Simulation summary

rock-salt RbF, r2SCAN-optimized structure | r²SCAN with independent particles and G0W0's gap, at 589 nm | n: 1.39 | optical birefringence: 0.000 [experiment: refractive index = 1.398 (NaCl type, at 589 nm, 291 K)]
PbO-type FeSe | revTPSS | volume per atom: 19.3 Å³/atom [experiment: volume = 19.65 Å³/atom (293 K, diffraction)]
Li2GeO3 [Cmc2_1] | rev-vdW-DF2 | computed minimum direct band gap: 3.73 eV [experiment: optical gap = 6.0 eV]
Li2In2GeSe6 [Cc] | r²SCAN+D3 | cell length a: 12.756 angstrom | unit cell dimension b: 7.434 angstrom | unit cell dimension c: 12.688 angstrom | lattice angle β: 110.08 deg [experiment: a = 12.723, b = 7.453, c = 12.67 Å (single crystal, 296 K, single-crystal diffraction, on the paper's own axes)]